Sr3In3Ge2TaO14 (P321, #150); DFT (PBEsol); bulk modulus: 93 GPa
NbPt4Se10 (C2/m, #12); r2SCAN+rVV10 (remark: doubtful: two programs disagree under rev-vdW-DF2); lattice constant a: 13.05 Å
IrPb2 (C2/m); r2SCAN meta-GGA; volume: 23.5 Å³/atom
Pb2ScBiO6 (R-3, #148), [0001] axis strained uniaxially by +0.75%; HSE12; calculated smallest direct gap: 3.184 eV
CoGeF4 (Pmn2_1, #31); DFT (PBEsol); volume: 13.8 Å³/atom
TiSn2Se6 (R-3); DFT-LDA; density of states within about 0.2 eV of the Fermi level: 0.426 states/eV per atom
GeI4 (C2/c, #15); HSE06+D3; density: 4.003 g/cm³; mean distance to the nearest neighbour: 2.510 Å; lattice constant a: 13.42 Å; lattice constant b: 6.434 Å; lattice constant c: 12.58 Å; β of the conventional cell: 117.6 °; vs expt.: GeI4 (cubic, Pa-3): density = 4.322 g/cm³ (299 K)
CrZn (P4/nmm, #129), 90° magnetic spiral; DFT (PBEsol); net moment: 0.00 μB/atom
MgSn2ZnO4 (Pmm2, #25); HSE06 hybrid DFT; calculated band gap: 0.54 eV
CuAl2-type Mo2B, biaxially strained by +1% in the (001) plane; rSCAN; calculated band gap: 0.00 eV; vs expt.: unstrained Mo2B (I4/mcm): band gap = 0 eV (a metal, no gap)
MnCr2Co3 (C2/m, #12); r2SCAN meta-GGA; density of states within about 0.2 eV of the Fermi level: 0.901 states/eV per atom
C10H10Br2CdN6O2 (P-1, #2); vdW-DF2 (remark: doubtful); hole mass (harmonic mean over directions): 1.211 m_e
Li2HSbS4 (P1, #1); r2SCAN meta-GGA (remark: doubtful); mean electron mass: 0.91 m_e
WS2 (P-6m2, #187); r2SCAN+D3(BJ); hole mass (harmonic mean over directions): 0.704 m_e; vs expt.: WS2 (single layer, P63/mmc): hole mass = 0.4 m_e (monolayer, film, 110 K, ARPES)
ordered Nb0.5Ta0.5 (Cmmm, #65); DFT (PBEsol); volume: 17.6 Å³/atom
LaNa2BiS4 (P-1), -3% uniaxial strain along [001]; r2SCAN meta-GGA; lattice constant a: 8.232 Å; lattice constant b: 8.279 Å; lattice constant c: 8.900 Å; density: 4.480 g/cm³; mean distance to the nearest neighbour: 2.829 Å; shortest distance from Na to its first shell of neighbours: 2.814 Å
FeHf2Si2 (Immm, #71); HSE06 hybrid DFT; calculated band gap: 0.00 eV
Zn2N (P4_2/mnm, #136); DFT-LDA; volume: 11.9 Å³/atom
Pt2Al (Pmma, #51), biaxially strained by -1.5% in the (001) plane; r2SCAN meta-GGA; longest distance from Al to its first shell of neighbours: 2.969 Å; strain normal to the (001) plane: 1.411 %
SrIn2O4 (I4/mmm, #139); TASK; mean electron mass: 0.31 m_e
UTcC2 (Pnma, #62); optB86b-vdW; density of states within about 0.4 eV of the Fermi level: 1.257 states/eV per atom
GeSe2 (R-3m, #166); rev-vdW-DF2; density of states within about 0.2 eV of the Fermi level: 0.492 states/eV per atom; mean Fermi velocity: 3.456 10⁵ m/s
HgMg2ZnTe4 (Pmm2); HSE06 hybrid DFT; lattice constant a: 4.527 Å; lattice constant b: 9.061 Å; lattice constant c: 6.407 Å; density: 5.213 g/cm³; mean distance to the nearest neighbour: 2.736 Å
Sb4Te3 (R-3m, #166), [11-20] axis strained uniaxially by -4.5%; N12; volume: 31.4 Å³/atom
Ge2Si7C (Imm2, #44); PET-OMat-S (machine-learned potential); energy of formation: 0.20 eV/atom
W5Ag3 (Cmm2); r2SCAN+SOC; density of states within about 0.2 eV of the Fermi level: 0.526 states/eV per atom
SnGe2C3Si2 (P1), +2.4% biaxial strain in the (001) plane, other dimensions held; r2SCAN0; calculated band gap: 1.30 eV
ilmenite MgSnO3; r2SCAN meta-GGA; energy of formation: -2.35 eV/atom
C2Cl4N3P (Cmcm, #63), 1.5 GPa; r2SCAN+D3(BJ) (remark: doubtful); mean electron mass: 3.25 m_e
ZnPbSi4N2 (P-6m2, #187); HSE06 hybrid DFT; calculated band gap: 0.00 eV
FeCo (Pnma, #62); r2SCAN meta-GGA; density of states within about 0.2 eV of the Fermi level: 0.617 states/eV per atom; spin polarisation near the Fermi level: -61.25 %; largest spin moment on one atom: 2.962 μB; vs expt.: FeCo (CuZn type, Pm-3m): ordered moment = 3 μB (for Fe, ordered state)
Zr8Cu2AsP (P4/m, #83); r2SCAN meta-GGA; volume: 19.2 Å³/atom